compound	symmetry	case	functional	remark	result	experimental value
ScGe (scandium germanide)	Pnma, #62	-	r2SCAN meta-GGA	-	intrinsic resistivity at 300 K 22 μΩ cm	-
Mg2Zn2STe2Se	Pm, #6	-	HSE06 hybrid DFT	-	calculated direct band gap 1.823 eV; hole conductivity effective mass (directional harmonic mean) 0.356 m_e	-
intermetallic TiMo4Al3	I4/mmm, #139	-	DFT (PBEsol)	-	formation energy per atom -0.1 eV atom⁻¹	-
RbK3Na2P2 (rubidium potassium sodium phosphide)	P3m1, #156	cell parameters taken from RbK3Na2As2	DFT (PBEsol)	-	lowest optical-branch frequency at the BZ center (negative for an imaginary mode) 58.01 cm-1	-
NaOsF6 (sodium osmium fluoride)	R-3, #148	-	r2SCAN meta-GGA	-	lowest optical-branch frequency at the BZ center (negative for an imaginary mode) -64.21 cm-1	-
CsNaMg2As2 (cesium sodium magnesium arsenide)	P4mm, #99	-	DFT (PBEsol)	-	elastic Debye temperature θD 200.6 K	-
CuBiS2 (copper bismuth sulfide)	Pnma, #62	-	HISS	-	calculated band gap 1.6 eV	band gap 1.65 eV (approximate value)
intermetallic Ir2Co4AlGa5	I4/mmm, #139	-	HSE03	doubtful	alloy formation enthalpy from the P4/mmm parent compounds IrCo2Al3 and IrCo2Ga3 12.96 meV per atom	-
InAsO4	C222_1, #20	-	r2SCAN meta-GGA	-	formation energy per atom -1.5 eV atom⁻¹	InAsO4 (phase not stated): formation enthalpy -233.8 kcal/mol (298 K)
Au4SbPBi2	I-4, #82	-	r2SCAN meta-GGA	-	DOS near EF (about ±0.2 eV) 0.469 states/eV per atom	-
SnSi3	P-3m1	+4.5% uniaxial strain along [0001]	GFN1-xTB (tight binding)	-	volume 25 A^3/atom	-
SrO2 (strontium oxide)	Immm, #71	P = 5 GPa	DFT (PBEsol)	without LO-TO splitting	highest Γ-point phonon frequency 914 cm-1	SrO2 (I4/mmm) at ambient pressure: highest zone-centre phonon 865 cm⁻¹ (powder, Raman)
intermetallic Ir2ZnGa	P4/mmm, #123	-	MACE-MPA-0 (machine-learned potential)	without LO-TO splitting	highest Γ-point phonon frequency 227 cm-1	-
Ag2GaBSSe3	P1	+2% biaxial strain in the (001) plane	r²SCAN+D3(BJ)-ATM	without LO-TO splitting	highest Γ-point phonon frequency 601 cm-1	-
LaRuGe2 (lanthanum ruthenium germanide)	R-3m, #166	-	DFT (PBEsol)	-	volume 20 A^3/atom	-
Lu2MnCo2	Immm	-	HSE06 hybrid DFT	doubtful: it relaxed to a cell whose proportions differ from the given one's by over 8%	volume 20 A^3/atom	-
intermetallic ZrCuPdAl	F-43m, #216	-	r2SCAN meta-GGA	-	λep 0.539; mean free path of electrons at room temperature 4.505 nm	-
In4Co4BiSb3 (indium cobalt bismuth antimonide)	P-43m, #215	-	PET-OMat-S (machine-learned potential)	-	volume 20 A^3/atom	-
In3Al2P3Sb2	R3m, #160	cell parameters taken from In3Al2As3Sb2	DFT (PBEsol)	without LO-TO splitting	highest Γ-point phonon frequency 392 cm-1	-
SrCaNBr	P63mc	on the lattice of SrCaNI	DD-PBE0	-	calculated direct band gap 3.366 eV	-
Cd5S2Se3	I-4m2, #119	-	HISS	-	calculated direct band gap 2.082 eV	-
Cs5AuSOSe	P4mm, #99	-	r²SCAN+D4	-	electron band mass 0.51 m_e	-
Li3LaSb2 (lithium lanthanum antimonide)	P-3m1, #164	-	optB88-vdW	-	volume 23 A^3/atom	-
Hg5Se4Te	R-3m, #166	-	PET-MAD-S 1.6 (machine-learned potential)	-	volume 25 A^3/atom	-